Simulation summary

lanthanum iron oxide [Imma] by SevenNet-l3i5 (machine-learned potential) => average volume per atom 12.5 A^3/atom [experimental value: LaFeO3 (Pnma): volume = 12.14 Å³/atom (275 K, diffraction)]
Sb₄SeS₂ [R3̄m] by r2SCAN+rVV10 => average volume per atom 27.0 A^3/atom